compound & symmetry & case & theory & remark & result & measured \\
\hline
monoclinic ordered GaCl₀.₅Br₂.₅ & Pm & - & HSE06+D3 & - & mean distance from the Ga site to its 3 nearest neighbours 2.230 Å & - \\
Pb2FeTaO6 & Pmm2 & +1% uniaxial strain along [001] & r2SCAN & not the ground state & largest spin moment on one atom 4.118 μB & unstrained Pb2FeTaO6 (alloy, R3m): ordered moment = 3.08 μB (for Fe, 10 K, neutron powder diffraction) \\